HSE06 gives La3CeCu2O8 (Amm2, No. 38) (2 GPa) a largest atomic spin magnetic moment of 0.042 μB.
LDA predicts that FeLiO$_3$Zn (C2, #5) has a largest atomic spin magnetic moment of 3.722 μB.
HSE03 predicts that TiCr2MnO8 (Cm) has a largest atomic spin magnetic moment of 2.634 μB.
In experiments on FeO4Sr2 (I4/mmm), the ordered moment is 3.5 μB (for Fe, the largest in a cycloid that falls to 1.9 μB, at 1.8 K, by neutron diffraction, on a powder). LDA gives K2NiF4-type FeO$_4$Sr$_2$ (+−+− spin arrangement) a largest atomic spin magnetic moment of 2.391 μB.
Experimentally, unstrained UAu2 (P6/mmm) has an ordered moment of 1 μB (for U, 2 K, magnetometry and neutron diffraction). PBEsol predicts that UAu2 (Cmmm) (+1% biaxial strain in the (001) plane) (remark: doubtful: the result may have an error that comes from the set-up or the analysis) has a largest atomic spin magnetic moment of 2.166 μB.
vdW-DF-C09 predicts that C10H22MnN4O16P4 (P-1) (at 7.5 GPa) has a largest atomic spin magnetic moment of 4.450 μB.
r²SCAN predicts that La2NiPtO6 (C2/m) (spins parallel) has a largest atomic spin magnetic moment of 1.585 μB.
mTASK gives MgVO3 (Cmcm) a largest atomic spin magnetic moment of 1.159 μB.
rVV10 predicts that Br$_2$CrI (C2, #5) (collinear AFM, moments changing sign from one (001) plane to the next) has a largest atomic spin magnetic moment of 2.904 μB and a total energy with respect to the ferromagnetically initialized calculation of 0.84 meV per Cr atom.
rev-vdW-DF2 predicts that AgCrP$_2$S$_6$ (P2/c, #13) (+2.4% [001] uniaxial strain, lateral dimensions fixed) (remark: not the ground state) has a largest atomic spin magnetic moment of 2.829 μB, a strain-induced change in total energy of 3.413 meV atom⁻¹ and an axial stress under uniaxial loading (tensile positive) of 2.365 GPa.
In the lab, unstrained MnS (wurtzite, P63mc) shows an ordered moment of 5 μB (for Mn). HSE12s gives MnS (P6$_3$mc, #186) (cell parameters taken from MgS) a largest atomic spin magnetic moment of 4.598 μB.
LDA predicts that Cl$_5$K$_2$Ni (I4mm, #107) has a largest atomic spin magnetic moment of 0.598 μB.
rVV10 predicts that C$_7$H$_7$Cl$_2$CuN$_7$ (P$\bar{1}$, #2) (at 3 GPa) has a largest atomic spin magnetic moment of 0.512 μB.
vdW-DF2 gives F$_6$MoNaRb (P312, #149) a largest atomic spin magnetic moment of 1.685 μB.
LDA predicts that Br$_6$HfV (P$\bar{3}$1m, #162) (up-up-down spin configuration) has a largest atomic spin magnetic moment of 2.299 μB and a total energy difference ΔE relative to the FM-initialised state of -44.12 meV per V atom.
MN15 predicts that CsCrTe2 (R3m) (at 1 GPa) has a largest atomic spin magnetic moment of 3.693 μB.